DFT results

LiSrAs (P-62m)
functional: an optimally tuned hybrid (PBE-based)
tuned amount of Fock exchange in the short range: 30.8 %
⟨r²⟩ − ⟨r⟩² of the Wannier function used for tuning: 3.47 Å²

LiInS2 (Cm)
functional: r²SCAN
formation energy per atom: -1.12 eV atom⁻¹

ScCo2Sn3 (P-4m2)
functional: r²SCAN
magnetic moment: 0.00 Bohr magnetons per atom

ErRhSi (Pnma)
functional: r²SCAN
atomic volume: 17.5 A^3/atom

Na2Mn3F12 (R3)
functional: r²SCAN+U
remark: the magnetic order is undecided
magnetic moment: 0.29 Bohr magnetons per atom

VMoNF5 (P4cc)
functional: r²SCAN+rVV10
formation energy per atom: -2.49 eV atom⁻¹

Gd2AgGa3 (P3m1)
functional: r²SCAN
shear modulus: 48 GPa
elastic modulus (E): 119 GPa

monoclinic Cu2GeS3
functional: r²SCAN
atomic volume: 18.3 A^3/atom

Ba2FePtO6 (R-3m)
functional: r²SCAN
largest local moment: 3.79 Bohr magnetons
saturation magnetic polarisation Js: 0.00 T
energy of the lowest non-ferromagnetic order relative to the ferromagnetic state: -4 meV per magnetic atom

InPaF6 (I4)
functional: r²SCAN
formation energy per atom: -3.51 eV atom⁻¹

K2OsSbO6 (Imma)
functional: r²SCAN
largest local moment: 1.28 Bohr magnetons
saturation magnetic polarisation Js: 0.00 T
energy of the lowest non-ferromagnetic order relative to the ferromagnetic state: -77 meV per magnetic atom

V4Mo3Sn (Im-3m)
functional: GGA-PBE
incompressibility: 205 GPa

CsAg2As (I41/amd)
functional: HSE
calculated band gap: 1.33 eV

Co3(BO3)2 (R3c)
functional: r²SCAN
crystal density: 4.22 g/cc
energy relative to competing phases: 85 meV/atom
energy of cohesion: 5.72 eV atom⁻¹

Lu2OSe2 (Pnma)
functional: HSE
calculated band gap: 2.68 eV

HfPH (P63/mmc)
functional: GGA-PBE
atomic volume: 12.7 A^3/atom

MnCr2O7 (C2)
functional: r²SCAN+U
atomic volume: 14.2 A^3/atom

MnO(OH)·H2O (P21)
functional: r²SCAN
largest local moment: 3.21 Bohr magnetons
saturation magnetic polarisation Js: 0.00 T
energy of the lowest non-ferromagnetic order relative to the ferromagnetic state: -64 meV per magnetic atom

LiCaBi (P-62m)
functional: HSE
calculated smallest valence-to-conduction band separation at the same k-point: 1.19 eV

AlCr2WO8 (Imm2)
functional: r²SCAN+U
remark: the magnetic order is undecided
largest local moment: 2.26 Bohr magnetons
saturation magnetic polarisation Js: 0.49 T
energy of the lowest non-ferromagnetic order relative to the ferromagnetic state: 1 meV per magnetic atom

BiCrSiO5 (C2/c)
functional: GGA-PBEsol
calculated band gap: 0.67 eV

CuMgI3 (R-3m)
functional: r²SCAN+rVV10
crystal density: 5.01 g/cc
energy relative to competing phases: 7 meV/atom
energy of cohesion: 2.87 eV atom⁻¹

AlOF (Pmmn)
functional: rev-vdW-DF2
crystal density: 3.38 g/cc

CrNb3N4 (Pm-3m)
functional: GGA-PBE
magnetic moment: 0.28 Bohr magnetons per atom

KVO3 (Pnma)
functional: HSE
calculated band gap: 4.67 eV
lab value: KVO3 (Pbcm): band gap = 3.1 eV (powder, 295 K, diffuse reflectance)

Cs3NiO2(O2)2 (P-1)
functional: r²SCAN+U
crystal density: 3.96 g/cc

Li2PO2N (Cmc21)
functional: r²SCAN
calculated band gap: 6.53 eV

YPtAs (P63/mmc)
functional: r²SCAN+rVV10
formation energy per atom: -1.38 eV atom⁻¹

CuFe2O2F4 (P21/c)
functional: r²SCAN
calculated smallest valence-to-conduction band separation at the same k-point: 1.23 eV

DyMn4O8 (Cm)
functional: r²SCAN
remark: 4f moments left out
largest local moment: 4.03 Bohr magnetons
saturation magnetic polarisation Js: 0.24 T
energy of the lowest non-ferromagnetic order relative to the ferromagnetic state: -49 meV per magnetic atom

NaCrTe3 (Cmcm)
functional: GGA-PBE
magnetic moment: 0.00 Bohr magnetons per atom

Ba2La2Mn4O11 (Cmmm)
functional: r²SCAN
atomic volume: 12.8 A^3/atom